Calculated properties

Formula; Space group; Case; Theory; Remark; Result; measured
CdHgS2; P-4m2; -2.25% biaxial strain in the (001) plane; PBEsol; -; min. optical phonon freq. at Γ (imag. as negative) 29.32 1/cm; -
WSeTe; P6₃mc; -1% uniaxial strain along [11-20]; PBE+D3(BJ); -; "directionally averaged hole effective mass (harmonic mean) 0.988 m_e; energy difference ΔE with respect to the unstrained lattice 1.163 meV atom⁻¹; uniaxial stress (tension positive) -1.725 GPa"; -
alpha-cristobalite silica; -; +2% uniaxial strain along [110]; BKS (force field); -; "energy difference ΔE with respect to the unstrained lattice 1.015 meV atom⁻¹; uniaxial stress (tension positive) 1.246 GPa"; -
ordered AlSe₀.₆₂₅S₀.₃₇₅; Cm; -; r²SCAN+rVV10; doubtful; electron effective mass m* 0.50 m_e; -
zinc metastannate; R32; -; PBEsol; -; cell volume per atom 11.4 A^3/atom; -
alpha-Ti; P63/mmc; -; SevenNet-l3i5 (machine-learned potential); -; cell volume per atom 17.4 A^3/atom; volume 17.64 Å³/atom (diffraction)
Hf3S4Se2; P-3m1; +1% biaxial strain in the (0001) plane; LDA; -; "energy difference ΔE with respect to the unstrained lattice 1.563 meV atom⁻¹; mean in-plane stress (negative in compression) 1.372 GPa"; -
CdHgZn₂S₄; P3m1; +2% biaxial strain in the (0001) plane; Stillinger-Weber (force field); -; "energy difference ΔE with respect to the unstrained lattice 7.863 meV atom⁻¹; mean in-plane stress (negative in compression) 2.745 GPa"; -
Al2GeSiO7; Cm; -; PBEsol; -; E_form -2.60 eV per atom; -
TaVMoO₈; Cm; -2% uniaxial strain along [001]; PBEsol; -; calculated smallest valence-to-conduction band gap at the same k-point 1.608 eV; -
ZrMoN₂; P6̄m2; +2% biaxial strain in the (10-10) plane, other dimensions held; PBEsol; -; "average DOS within approximately ±0.2 eV of the Fermi level 0.491 states/eV per atom; energy difference ΔE with respect to the unstrained lattice 17.01 meV atom⁻¹; mean in-plane stress (negative in compression) 12.46 GPa"; -
bismuth antimonate; Cmmm; -; HSE06@PBE; -; calculated bandgap 1.91 eV; -